Compound & Space group & System & Method & Remark & Ionization potential (IP) [eV] & experiment \\
\hline
lonsdaleite Ge & - & (0001) slab, H-terminated 9.9 Å slab & vdW-DF-cx & - & 4.35 & - \\
GeSi$_3$ & R3m & (11$\bar{2}$0) slab, H-terminated 3.9 Å slab & DFT-PBE & - & 5.03 & - \\
Cs$_2$HF & R$\bar{3}$m & (11$\bar{2}$0) slab, film 6.6 angstroms in thickness & HSE06@PBE & - & 3.82 & - \\
GeSi$_2$N$_4$ & P2$_1$/m & (010) slab, film 5.9 angstroms in thickness & DFT-PBEsol & - & 6.24 & - \\
beta-GaS & P63/mmc & sheet, 3 layers & PBE+D3(BJ) & - & 5.78 & GaS (P63/mmc): ionisation energy = 6.5 eV (ultraviolet photoemission in ultrahigh vacuum) \\
Y2ScGaN4 & R3m & (11-20) surface, 4.9 Å film & DFT-PBEsol & - & 3.36 & - \\
Cd$_2$HgSTe$_2$ & Imm2 & (010) slab, film 6.7 angstroms in thickness & DFT-PBEsol & - & 5.18 & - \\
SbVC2 & R3m & sheet, 2 layers & PBE+D3(BJ) & doubtful & 5.67 & - \\